As measured, MnSi (P213) has a = 4.55 Å (FeSi type (B20)). According to HSE06+D3, B20 MnSi (P213) has an a-axis lattice constant of 4.623 angstrom. According to r2SCAN+rVV10, iridium diselenide (Pnma, orthorhombic) has an E$_{form}$ of -0.4 eV atom⁻¹. According to revPBE, BiO(IO3) (Pca21) has an E$_{form}$ of -0.6 eV atom⁻¹. As measured, Li2ZrO3 (C2/c) has a = 5.422, b = 9.022, c = 5.419 Å (neutron powder diffraction, on the paper's own axes). According to MS2, monoclinic Li2ZrO3 (C2/c) has an a-axis lattice constant of 5.341 angstrom, a b-axis length of 9.018 angstrom, a lattice parameter c of 5.376 angstrom and a unit-cell angle β of 111.78 degrees. At the DFT (PBE) level, intermetallic RuIn$_3$ (P4$_2$/mnm, tetragonal) shows an E$_{form}$ of -0.1 eV atom⁻¹. Experimentally, Pd2ZrSn (Fm-3m) has a = 6.561 Å (cubic MnCu2Al-type full Heusler, 300 K, powder XRD). At the r2SCAN+rVV10 level, intermetallic Pd$_2$ZrSn (Fm$\bar{3}$m, cubic) shows an a-axis lattice constant of 6.568 angstrom. As measured, Mg2Si (Fm-3m) has a C44 of 46.4 GPa. According to r2SCAN+D4, antifluorite magnesium silicide has an elastic stiffness c33 of 130 GPa, an elastic stiffness c44 of 51.5 GPa and an elastic stiffness c66 of 51.5 GPa. According to rVV10, Ca2CuO3 (Immm) has an elastic stiffness c33 of 255 GPa, an elastic stiffness c44 of 100 GPa and an elastic stiffness c66 of 36.0 GPa. When TaV2 (Fd-3m) is measured, the volume is 15.29 Å³/atom (diffraction). According to MS2, C15 TaV2 (Fd-3m) has a cell volume per atom of 15 Å3/atom. At the B3LYP level, strontium germanate (Pm$\bar{3}$m, cubic) shows an elastic stiffness c33 of 299 GPa, an elastic stiffness c44 of 154 GPa and an elastic stiffness c66 of 154 GPa. Measurements on LiYF4 (I41/a) find a band gap of 10.48 eV. According to DD-RSH-CAM with spin-orbit coupling, tetragonal lithium yttrium fluoride (structure from r2SCAN relaxation) has a calculated minimum direct band gap of 14.20 eV. As measured, Ta4AlC3 (P63/mmc) has a highest zone-centre phonon of 685 cm⁻¹ (α, highest Raman-active mode, E1g, Raman spectroscopy). At the RPBE level, Ta$_4$AlC$_3$ MAX phase (remark: without LO-TO splitting) shows a highest Γ-point phonon frequency of 693 cm^-1. In experiments on KMnF3 (Pm-3m), the bulk modulus is 63.22 GPa (perovskite, single crystal, 298 K, isothermal, ultrasonic pulse). At the hybrid DFT (HSE06) level, cubic perovskite KMnF3 (Pm-3m) shows a bulk modulus B$_0$ of 66 GPa. Measurements on NaCl (Fm-3m) find a volume of 22.42 Å³/atom (295 K, diffraction). According to PET-MAD (a learned potential that was trained on r2SCAN), at its own relaxed structure and not DFT's, rock-salt NaCl (Fm-3m) has a cell volume per atom of 22 Å3/atom. When PdGe (Pnma) is measured, the volume is 15.75 Å³/atom (diffraction). At the PET-OMATPES (a learned potential that was trained on r2SCAN), at its own relaxed structure and not DFT's level, orthorhombic palladium monogermanide shows a cell volume per atom of 16 Å3/atom. According to AM05, lanthanum nickel carbide (Amm2, orthorhombic) has a cell volume per atom of 13 Å3/atom. Experimentally, Mg2Ge (Fm-3m) has a smallest direct gap of 1.64 eV. According to PBEsol-1/2, antifluorite magnesium germanide (structure from r2SCAN relaxation) has a calculated minimum direct band gap of 2.11 eV. According to DFT (r2SCAN), lead sesquioxide (P2$_1$/c, monoclinic) has an a-axis lattice constant of 7.606 angstrom, a b-axis length of 5.686 angstrom, a lattice parameter c of 7.888 angstrom and a unit-cell angle β of 112.97 degrees. In the lab, Cs3Sb2I9 (P-3m1) shows a = 8.42, c = 10.386 Å. According to r2SCAN+D3, cesium antimony iodide (P$\bar{3}$m1, trigonal) has an a-axis lattice constant of 8.436 angstrom and a lattice parameter c of 10.409 angstrom. Experiment gives KCu3S2 (C2/m) a band gap of 1.46 eV (powder, UV-vis absorption). At the CAM-B3LYP level, the potassium copper sulfide KCu$_3$S$_2$ (C2/m, monoclinic) (structure from r2SCAN relaxation) shows a calculated minimum direct band gap of 4.36 eV. In experiments on NaH3Se2O6 (P21/c), the optical gap is 4.95 eV (α, single crystal, 293 K, optical absorption edge). According to evGW0, sodium trihydrogen selenite (P2$_1$/c, monoclinic) (structure from r2SCAN relaxation) has a calculated minimum direct band gap of 7.85 eV. At the hybrid DFT (HSE06) level, PbFeO(BO3) (Pnma) shows a calculated minimum direct band gap of 3.56 eV. As measured, Fe2Mo3O8 (P63mc) has a band gap of 1.0 eV (polar hexagonal A2Mo3O8 (kamiokite type), single crystal, optical transmittance). At the mBJ level, kamiokite (Fe$_2$Mo$_3$O$_8$) (at the r2SCAN+U geometry) shows a calculated minimum direct band gap of 1.18 eV. In the lab, BiTeI (P3m1) shows a = 4.31, c = 6.83 Å (CdI2 type (C6)). According to DFT (PBE), bismuth telluride iodide (P3m1, trigonal) has an a-axis lattice constant of 4.427 angstrom and a lattice parameter c of 7.580 angstrom. Experimentally, Si (Fd-3m) has a smallest direct gap of 3.4 eV (298 K, at Γ). According to G0W0 from r2SCAN, diamond cubic silicon (structure from r2SCAN relaxation) has a calculated minimum direct band gap of 3.39 eV. According to r2SCAN+rVV10, cubic Laves phase LuFe$_2$ has a cohesive energy per atom of 4.88 eV atom⁻¹. According to B3LYP, cubic Hf3N4 (I-43d) has an elastic stiffness c33 of 292 GPa, an elastic stiffness c44 of 55.6 GPa and an elastic stiffness c66 of 55.6 GPa. As measured, PtAl (P213) has a formation enthalpy of -47.95 kcal/mol (298 K). According to OFR2, B20 PtAl (P213) has an E$_{form}$ of -1.0 eV atom⁻¹. In experiments on VPt3 (I4/mmm), the volume is 14.36 Å³/atom (diffraction). According to AM05, D022 VPt3 (I4/mmm) has a cell volume per atom of 14 Å3/atom. When Rh2S3 (Pbcn) is measured, the band gap is 0.8 eV (orthorhombic, thermal gap). According to LC-ωPBE, bowieite (rhodium sesquisulfide) (structure from r2SCAN relaxation) has a calculated minimum direct band gap of 5.43 eV. According to DFT (PBE), the lanthanum silver antimonide LaAgSb$_2$ (P4/nmm, tetragonal) has an E$_{form}$ of -0.7 eV atom⁻¹. When Pt (Fm-3m) is measured, the volume is 15.09 Å³/atom (diffraction). At the PBEsol, at 300 K with vibrations, on the crystal relaxed again in that level, face-centered cubic platinum shows a cell volume per atom of 15 Å3/atom.